{"compound": "InScY2N4", "space_group": "R-3m", "method": "GGA-PBEsol", "theoretical smallest valence-to-conduction band gap at the same k-point [eV]": 1.403}
{"compound": "WMoO6", "space_group": "Amm2", "method": "DFT-LDA", "remark": "doubtful: the gap is so narrow that the bands may be crossed or inverted", "theoretical smallest valence-to-conduction band gap at the same k-point [eV]": 0.807}
{"compound": "Si3Ge2C3", "space_group": "Fmm2", "method": "HSE06@PBE", "theoretical smallest valence-to-conduction band gap at the same k-point [eV]": 1.109}
{"compound": "t-HfO2", "system": "(100) facet, 8.9 Å slab", "lab value": "bulk HfO2 (monoclinic, P21/c): smallest direct gap = 5.61 eV (powder, 300 K, diffuse reflectance)", "method": "DFT-LDA", "theoretical smallest valence-to-conduction band gap at the same k-point [eV]": 3.207}